rosiaite-type SrSb2O6 by r2SCAN → mean atomic volume 14.5 Å³ per atom [experiment: volume 14.35 Å³/atom (294 K, diffraction)]
Na3Li2SbO5 (C2/m) by G0W0 with spin-orbit coupling → calculated band gap Eg 5.01 eV
Cu2Zn3Ga (P-3m1) by r2SCAN → E_form -0.01 eV per atom
(11-20) GaSiCN surface (P3m1) by r2SCAN → surface energy γ 2.34 J/m^2
KBa3VSb4 (P-43n) by r2SCAN → E_form -0.89 eV per atom
SrCu2O2 (I41/amd), temperature: 300 by Boltzmann equation in PET-MAD, on a structure that the potential relaxed and DFT didn't → relative weight of the Wigner coherence term in κ_lat at 300 K (BTE with an ML interatomic potential) 14.75 %, four-phonon scattering rate normalized to the total rate for heat-carrying phonons at 300 K (BTE with MLP force constants) 18.0 %, κ-weighted median phonon MFP (MLIP, BTE, 300 K) 7.8 nm, phonon thermal conductivity along a at 300 K from the BTE with MLIP force constants 2.15 W/mK, κL along b at 300 K (BTE, MLIP) 2.15 W/mK, c-axis lattice thermal conductivity at 300 K from the Boltzmann transport equation with a machine-learned potential 2.49 W/mK
Ti2Nb4V4O11 (C2/m), double counting: following, bands: r2scan, kelvin: 600, wavelength: 633 by r2SCAN+DMFT at 600 K with no U on the anions, paramagnetic, at long wavelengths → DMFT refractive index n in the long-wavelength limit 3.75
MnV5O12 (C2/m) by r2SCAN+U → mean atomic volume 11.6 Å³ per atom
Mn2FeB4 (Immm) by r2SCAN → E_form -0.28 eV per atom
(C2H6)(CH4)(HCl)2(PBrF2) (P1), (-111) surface by r2SCAN+rVV10 (remark: perhaps lowered by a distortion) → surface energy γ 0.09 J/m^2
CaCu2Ga (P63/mmc), element: Ga by r2SCAN, harmonic → single-axis r.m.s. atomic displacement √⟨u²⟩ of Ga at T = 298 K (r2SCAN meta-GGA) 0.108 angstrom
Mg2Rh3Sb (R-3m), (21-31) surface by PBEsol → surface energy γ 1.43 J/m^2
ThMo6Se2S6 (R-3) by r2SCAN → crystal density 6.79 g/cm³, decomposition energy (negative if stable) 37 meV per atom, crystal binding energy relative to isolated atoms 5.17 eV per atom
U2Re2C3 (C2/m), no spin by r2SCAN → mean atomic volume 13.1 Å³ per atom
CsLa2ZnTe4I (I4/mcm) by r2SCAN → mean atomic volume 35.9 Å³ per atom
BeGa2Se4 (I-4), temperature: 300 by Boltzmann equation in PET-MAD, on a structure that the potential relaxed and DFT didn't → average lattice thermal conductivity at 300 K from the Boltzmann transport equation with a machine-learned potential 11.34 W/mK, highest principal lattice thermal conductivity at 300 K from the Peierls–Boltzmann equation with a machine-learned force field 12.41 W/mK, min. principal κL (300 K, BTE, MLIP) 10.81 W/mK, ratio of largest to smallest principal lattice thermal conductivity at 300 K from the phonon Boltzmann equation with a machine-learnt potential 1.15, isotropic average of κl at 300 K in the absence of isotopic disorder (MLFF-based Boltzmann transport calculation) 11.84 W/mK, MLIP-BTE average phonon linewidth normalized by frequency at 300 K 0.63 %
MgZnTe2 (I-42d) by r2SCAN → shear modulus μ 18 GPa, Young's modulus (Y) 48 GPa
AsTeSe2 (P1) by HSE06 → HSE06 Fermi surface complexity factor for electrons 2.9, HSE06 electron effective mass along the lightest direction 0.11 mₑ, HSE06 conduction-band effective mass in the heavy-mass direction 1.70 mₑ, smallest HSE06-calculated vertical energy difference between the electron band and the next band near the CB edge 0.44 eV, assured Nv*K* for electrons (HSE06) 2.9, assured electron DOS mass mde calculated with the HSE06 hybrid functional 0.59 mₑ
Zn2InOF5 (Pmn21) by r2SCAN+rVV10 → crystal density 5.42 g/cm³, decomposition energy (negative if stable) 51 meV per atom, crystal binding energy relative to isolated atoms 3.96 eV per atom
TiV3B4 (Pmm2) by r2SCAN → ρph(300 K) along the best-conducting direction (r2SCAN) 10.99 μΩ-cm, maximum-to-minimum directional resistivity ratio from the r²SCAN functional 1.96, r2SCAN electron-phonon resistivity at 77 K in the Ziman approximation 0.56 μΩ-cm, temperature coefficient of resistivity (TCR) due to electron-phonon scattering at 300 K, calculated with r2SCAN 0.497 % per K, electron transport lifetime τtr at 300 K (Drude model, r2SCAN) 26.2 fs, ħω_p (r²SCAN) 3.48 eV
Mg2ZnN2 (I4/mmm), gap: HSE06, wavelength: 193, period: 100, width: 30, height: 150 by PBEsol with the gap of HSE06, with independent particles → real part of the film's complex refractive index at 193 nm 2.25, imaginary refractive index k of the film at 193 nm 1.21
Mg2Rh3B2 (Cmmm) by r2SCAN → crystal density 7.29 g/cm³, decomposition energy (negative if stable) 195 meV per atom, crystal binding energy relative to isolated atoms 4.96 eV per atom, DOS at EF 0.47 per eV per atom
(11-20) NaPrSnSe3 surface (P3m1) by r2SCAN+rVV10 → surface energy γ 0.72 J/m^2
Bi2Pd3Se6 (I-43m) by HSE06 → mean atomic volume 39.2 Å³ per atom
Zn3Mn3GeReN8 (R3m) by r2SCAN → shear modulus μ 60 GPa, Young's modulus (Y) 158 GPa
HfN (P63/mmc) by r2SCAN → absolute reflectance anisotropy between polarizations at 633 nm 16 points, mean interband contribution to Im ε between 800 and 2500 nm 65.7, average 700–1350 nm optical absorption per particle volume for a small spherical nanoparticle in water 2.9 μm² per μm³, average 400–700 nm optical absorption per particle volume for a small spherical nanoparticle in water 42.8 μm² per μm³
Ba2CuTeO6 (Cmc21) by r2SCAN+U → B0 94 GPa
SrWON2 (Cc) by rev-vdW-DF2 → net spin moment 0.00 μ_B/atom
LaN (I4mm), temperature: 300 by r2SCAN → c-axis lattice thermal conductivity at 300 K from the Boltzmann transport equation with r2SCAN 6.00 W/mK
(111) IrPS surface (P213) by r2SCAN+rVV10 (remark: may be polar) → surface energy γ 2.41 J/m^2
TlGa2I3 (P21/m), (001) surface by r2SCAN+rVV10 → surface energy γ 0.27 J/m^2
SnBi3Sb6 (R3m) by r2SCAN+rVV10 → B0 36 GPa